Simulation summary

According to PET-OMat-S (machine-learned potential), Cd3ZnS4 (space group P-43m) has a lowest optical phonon frequency at Γ (imaginary shown as negative) of 56.99 cm^-1. According to MACE-MPA-0 (machine-learned potential), Ba2TiReO6 (space group Fm-3m) has a lowest optical phonon frequency at Γ (imaginary shown as negative) of 115.8 cm^-1. According to DFT-LDA, TiCu (space group P4/nmm) ((001) in-plane biaxial strain of -4.5%, no out-of-plane cell relaxation) has a lowest optical phonon frequency at Γ (imaginary shown as negative) of 222.0 cm^-1. At the GGA-PBEsol level, ordered In0.5Al0.5N (space group R-3m) shows a lowest optical phonon frequency at Γ (imaginary shown as negative) of 184.7 cm^-1. According to PET-OMat-S (machine-learned potential), SnP3 (space group R-3m) (ε = +4.5% along [0001], all other strain components zero) has a lowest optical phonon frequency at Γ (imaginary shown as negative) of 71.29 cm^-1. According to GGA-PBE, 2H-InAs has a lowest optical phonon frequency at Γ (imaginary shown as negative) of 37.93 cm^-1. At the DFT-LDA level, SiGe (space group P-6m2) shows a lowest optical phonon frequency at Γ (imaginary shown as negative) of 72.01 cm^-1. According to PET-OMAD-S (machine-learned potential), ordered Ta0.75Nb0.25C (space group Pmmm) has a lowest optical phonon frequency at Γ (imaginary shown as negative) of 81.02 cm^-1. According to GGA-PBEsol, Li2GeMoO6 (space group R-3) (sheared by +4.5% between the [11-20] and [1-100] axes) has a lowest optical phonon frequency at Γ (imaginary shown as negative) of 102.5 cm^-1, a direction-averaged optical dielectric constant of 6.197 and an orientationally averaged refractive index in the long-wavelength limit of 2.489. At the PET-OMat-S (machine-learned potential) level, HSbTe3 (space group R-3) shows a lowest optical phonon frequency at Γ (imaginary shown as negative) of -811.4 cm^-1. According to PET-OMAD-S (machine-learned potential), Al6PN5 (space group P31m) has a lowest optical phonon frequency at Γ (imaginary shown as negative) of 198.7 cm^-1. According to GGA-PBE, LiPd2Cd (space group Fm-3m) has a lowest optical phonon frequency at Γ (imaginary shown as negative) of 117.6 cm^-1. At the SevenNet-0 (machine-learned potential) level, ZnGeN2 (space group R3m) shows a lowest optical phonon frequency at Γ (imaginary shown as negative) of 128.2 cm^-1. According to DFT-LDA, WAs (space group I41md) has a lowest optical phonon frequency at Γ (imaginary shown as negative) of 104.1 cm^-1. According to GGA-PBEsol, PdTe2 (space group Pa-3) (2 GPa) has a lowest optical phonon frequency at Γ (imaginary shown as negative) of 53.33 cm^-1. According to PET-OMat-S (machine-learned potential), TaMoCo6 (space group P4/mmm) has a lowest optical phonon frequency at Γ (imaginary shown as negative) of 127.9 cm^-1. According to PBEsol+D3, 2H-AuAlO2 (space group P6_3/mmc) has a lowest optical phonon frequency at Γ (imaginary shown as negative) of 36.78 cm^-1. According to GFN1-xTB (tight binding), Ti5C2N3 (space group R-3m) has a lowest optical phonon frequency at Γ (imaginary shown as negative) of 98.88 cm^-1. According to PET-OMat-S (machine-learned potential), Ni3HgC (space group Pm-3m) has a lowest optical phonon frequency at Γ (imaginary shown as negative) of 109.8 cm^-1. According to GGA-PBEsol, SnFCl (space group P4/nmm) has a lowest optical phonon frequency at Γ (imaginary shown as negative) of -55.32 cm^-1. According to PBE+D3(BJ), 1T-PtSe2 (space group P-3m1) (-1.5% biaxial strain in the (0001) plane) has a lowest optical phonon frequency at Γ (imaginary shown as negative) of 164.1 cm^-1. According to GGA-PBE, TaNb2P3 (space group Cm) has a lowest optical phonon frequency at Γ (imaginary shown as negative) of 114.5 cm^-1. According to PET-OMat-S+D3(BJ) (machine-learned potential), WMoSe4 (space group P-6m2) (+3% biaxial strain in the (0001) plane) has a lowest optical phonon frequency at Γ (imaginary shown as negative) of 23.25 cm^-1. At the MACE-MPA-0 (machine-learned potential) level, Cu2Ta2P3Cl3 (space group Amm2) shows a lowest optical phonon frequency at Γ (imaginary shown as negative) of 21.47 cm^-1. At the GGA-PBEsol level, Sb2Si2O7 (space group Fd-3m) shows a lowest optical phonon frequency at Γ (imaginary shown as negative) of -168.4 cm^-1. At the PBE+D3(BJ) level, ZnIn2S4 (space group P6_3mc) (uniaxial strain ∥ [1-100]: -1%) shows a lowest optical phonon frequency at Γ (imaginary shown as negative) of 17.64 cm^-1. According to MACE-MPA-0 (machine-learned potential), MgCdSc4O8 (space group F-43m) has a lowest optical phonon frequency at Γ (imaginary shown as negative) of 119.0 cm^-1. According to PET-OMAD-S+D3(BJ) (machine-learned potential), chalcopyrite CuGaSe2 (+3% equibiaxial strain in (001)) has a lowest optical phonon frequency at Γ (imaginary shown as negative) of 54.06 cm^-1. At the GGA-PBEsol level, tetragonal perovskite PbTiO3 ((110) in-plane biaxial strain of +3%, no out-of-plane cell relaxation) shows a lowest optical phonon frequency at Γ (imaginary shown as negative) of 83.02 cm^-1, a direction-averaged optical dielectric constant of 6.762 and an orientationally averaged refractive index in the long-wavelength limit of 2.600. As measured, unstrained PbTiO3 (P4mm) has an electronic permittivity of 6.25 and a refractive index of 2.668 (ceramic, at 633 nm, 300 K, ellipsometry). According to r2SCAN+rVV10, WMoS2Te2 (space group P-6m2) (+1.6% equibiaxial strain in (0001)) has a lowest optical phonon frequency at Γ (imaginary shown as negative) of 27.75 cm^-1. At the DFT-LDA level, ordered InSb0.25P0.75 (space group P-43m) (remark: doubtful) shows a lowest optical phonon frequency at Γ (imaginary shown as negative) of 52.73 cm^-1. According to PET-OMat-S (machine-learned potential), 4H-ZnS (space group P6_3mc) has a lowest optical phonon frequency at Γ (imaginary shown as negative) of 58.33 cm^-1.